DFT results

BaAg₂GeSSe₃ in Cm, no. 8; GGA-PBEsol; computed band gap 0.0 eV
Na₂CrO₄ in R3̄, no. 148, -0.5% biaxial strain in the (0001) plane; HSE; computed smallest valence-to-conduction band gap at the same k-point 4.410 eV
Li3N in Pm-3m; GGA-PBEsol; G_Hill 24.81 GPa; isotropic Young's modulus in the Voigt–Reuss–Hill (VRH) scheme 62.13 GPa; C11 113.4 GPa; C12 5.97 GPa; C44 13.92 GPa
BaTl₂Se₂O₈ in R3̄m, no. 166; DD-r2SCANH; computed band gap 6.9 eV
Pd2Al in P63/mmc; WC; density of states within about 0.2 eV of the Fermi energy 0.279 states/eV per atom
delafossite ScAgO₂; B3PW91; computed band gap 3.9 eV [expt.: optical gap = 3.8 eV (powder, diffuse reflectance)]
HfTi2MoC2N2 in C2, C2 order; r²SCAN; density of states within about 0.4 eV of the Fermi energy 0.342 states/eV per atom; configurational energy (Imm2 ordering taken as zero) -8.759 meV atom⁻¹
CS₁₄ in R3̄m, no. 166, -1.5% biaxial strain in the (0001) plane; rVV10; effective mass of electrons 0.50 m0
PtIn₂GeO₆ in R3, no. 146; LDA; computed band gap 0.0 eV
Sb₂SeTe₂ in R3m, no. 160; r2SCAN+rVV10; lattice constant a 4.207 Å; unit-cell parameter c 60.54 Å; ρ_calc 6.204 g cm⁻³; mean nearest-neighbour distance 2.973 Å
MoZrTiSe₆ in Cm, no. 8; r2SCAN+rVV10; cell volume per atom 22 A^3/atom
Ni6PdCo in P4/mmm; MACE-MPA-0 (machine-learned potential); cell volume per atom 12 A^3/atom
C₄H₁₁NO₂S in Pmn2₁, no. 31, +3.38% shear strain between [100] and [001]; r2SCAN+D3(BJ)-ATM; effective mass of electrons 0.99 m0
C₇H₁₃ClN₂O₅ in P2₁/c, no. 14, +1.2% shear strain between [001] and [010]; PBE0 (remark: doubtful: the cell may not be fully relaxed); computed smallest valence-to-conduction band gap at the same k-point 6.928 eV
TbMnSb₂ in P4/nmm, no. 129; PBEsol+DMFT; maximum long-time d-shell magnetic moment in the paramagnetic phase 3.405 Bohr magnetons; max. instantaneous d moment 3.573 Bohr magnetons
Y3Pd2Mg4 in C2/m; PET-OMAD-S (machine-learned potential) (remark: without LO-TO splitting); top zone-centre optical mode 272 cm⁻¹